Calculated properties

When Cs2ZnSn3Se8 (space group P212121) is calculated with PBEsol, the volume per atom is 32.1 Å³ per atom. Measurements on it find a volume of 32.44 Å³/atom (293 K, diffraction).

We ran revPBE+D3 on wurtzite zinc monosulfide (space group P63mc) and found that its volume per atom is 19.2 Å³ per atom. Measurements on it find a volume of 19.81 Å³/atom (diffraction).

When L12 NbRh3 is calculated with PBE0, the elastic constant C33 is 479 GPa, the elastic constant C44 is 203 GPa and the elastic constant C66 is 203 GPa.

When titanium(IV) bromide (space group Pa-3) is calculated with HSEsol, the calculated minimum direct band gap is 4.02 eV.

We ran r2SCAN+rVV10 on BaV2O5(SeO3) (space group Pnma) and found that its ΔE_f is -2.37 eV per atom.

We ran HISS on rhombohedral CsGeBr3 (space group R3m) (on the r2SCAN+rVV10 structure) and found that its calculated band gap is 1.78 eV.

When tetragonal sodium tetrathioantimonate (space group P-421c) is calculated with r2SCAN-L, the calculated minimum direct band gap is 2.18 eV.

We ran B3LYP on CuHg(SeO3)2 (space group P21/c) (on the r2SCAN structure) and found that its calculated minimum direct band gap is 3.88 eV.

We ran rev-vdW-DF2 on Na2In2GeSe6 (space group Cc) and found that its ΔE_f is -0.66 eV per atom.

When Cd4As2Br3 (space group Pa-3) is calculated with optB86b-vdW, the volume per atom is 28.3 Å³ per atom. As measured, it has a volume of 27.95 Å³/atom (150 K, diffraction).

When Eu3Sb4S9 (space group Pnma) is calculated with HSEsol, the ΔE_f is -1.09 eV per atom.

When tetraindium tritelluride (space group Pnnm) is calculated with HSEsol, the calculated band gap is 0.50 eV. In experiments on In4Te3 (Pnnm), the band gap is 0.46 eV.

We ran r2SCANh on LiCrGe2O6 (space group P21/c) and found that its Cr spin magnetic moment m_s is 2.39 μ_B. In experiments on LiCrGe2O6 (P21/c), the ordered moment is 2.33 μB (for Cr).

When rock-salt calcium monosulfide is calculated with HSEsol, the ΔE_f is -2.37 eV per atom. When it is measured, the formation enthalpy is -480 kJ/mol (298 K).

When disodium trititanate (space group P21/m) is calculated with B3LYP (remark: the highest of several in any direction), the wavenumber of the LO mode at the zone centre is 955 cm^-1.

When UO2 (space group Fm-3m) is calculated with PBE+D3, the magnetic moment per atom is 0.67 Bohr magnetons per atom.

We ran PBEsol, at 300 K with vibrations, on the crystal relaxed again in that on Mn3Al2Si3O12 garnet and found that its volume per atom is 9.9 Å³ per atom. Experiment gives it a volume of 9.79 Å³/atom (261 K, diffraction).

We ran PBEsol on LaAu (space group Pnma) and found that its ΔE_f is -0.79 eV per atom.

When scandium(III) fluoride (space group Pm-3m) is calculated with SCAN, the calculated minimum direct band gap is 7.55 eV.

We ran an optimally tuned hybrid with spin-orbit coupling on hexagonal lanthanum oxysulphide (single point on the r2SCAN geometry) and found that its calculated band gap is 4.76 eV.

When lithium calcium aluminium fluoride (space group P-31c) is calculated with SCAN, the volume per atom is 11.4 Å³ per atom. Measurements on it find a volume of 11.57 Å³/atom (diffraction).

We ran vdW-DF2 on HoIr (space group Pm-3m) and found that its volume per atom is 21.4 Å³ per atom. Measurements on it find a volume of 19.36 Å³/atom (diffraction).

We ran MS2 on brucite Mg(OH)2 (space group P-3m1) and found that its volume per atom is 8.0 Å³ per atom. Measurements on it find a volume of 8.20 Å³/atom (diffraction).

When NaCaB5O6(OH)6·5H2O (space group P-1) is calculated with LAK, the effective isotropic shear modulus μ is 19.1 GPa, the orientation-averaged Young's modulus is 50.1 GPa, the ν (polycrystalline) is 0.311, the elastic constant C11 is 84.7 GPa, the elastic constant C12 is 23.1 GPa and the elastic constant C13 is 25.0 GPa.

We ran optB86b-vdW on AuGa2 (space group Fm-3m) and found that its ΔE_f is -0.21 eV per atom.

When molybdenum(III) bromide (space group Pmmn) is calculated with PBE (remark: in its own antiferromagnetic order), the magnetic moment per atom is 0.00 Bohr magnetons per atom.

When bütschliite K2Ca(CO3)2 is calculated with PBE, the K_0 is 41 GPa. Measurements on K2Ca(CO3)2 (R-3m) find a bulk modulus of 48.8 GPa (single crystal, 298 K, single-crystal synchrotron XRD in helium to 6 GPa).

When Heusler Rh2MnSn (space group Fm-3m) is calculated with revPBE+D3, the Rh spin magnetic moment m_s is 0.00 μ_B and the Mn spin magnetic moment m_s is 3.69 μ_B.

We ran LAK on wurtzite-derived beryllium silicon nitride and found that its calculated band gap is 6.37 eV.

We ran PBE0 on rock-salt thulium(II) telluride (4f electrons treated as valence) and found that its calculated band gap is 1.48 eV. Experiment gives TmTe (Fm-3m) a band gap of 0.35 eV.

When elemental silicon is calculated with HSE06, the volume per atom is 20.1 Å³ per atom. When it is measured, the volume is 20.02 Å³/atom (diffraction).

We ran revPBE+D3 on barium nickel tetrafluoride (space group Cmc21) and found that its static dielectric constant κ is 12.3.